DFT results

Within WC, the (010) surface of FeB4 (Pnnm) (5.3 Å film) is found to have a net spin moment of 0.09 Bohr magnetons per atom.
A film with its surfaces parallel to the (001) planes of Co (approximately 10 Å thick) was studied in LDA, where its net spin moment equals 1.71 Bohr magnetons per atom.
Mn2SiGe (P21, no. 4) was studied in PBE, where its net spin moment equals 0.50 Bohr magnetons per atom. In the lab, MnSi0.5Ge0.5 (alloy, B20 cubic chiral, P213) shows a saturation moment per atom of 0.5 μB (high-field magnetization).
Within RPBE, MnFePdSi (F-43m, no. 216) is found to have a net spin moment of 1.24 Bohr magnetons per atom.
MnFe2Ni3 (Pmmm) was studied in r2SCAN, where its net spin moment equals 1.80 Bohr magnetons per atom.
The (010) face of HfTiVN3 (Imm2, no. 44) (thickness t = 8.7 Å) was studied in PBE (remark: doubtful), where its net spin moment equals 0.11 Bohr magnetons per atom.
Within r2SCAN, Y3ErNi4Sb4 (P-43m, no. 215) is found to have a net spin moment of 0.25 Bohr magnetons per atom.
CoFe (Cmmm, no. 65) was studied in PBE, where its net spin moment equals 2.17 Bohr magnetons per atom. When CoFe (Pm-3m) is measured, the saturation moment per atom is 2.5 μB (0 K).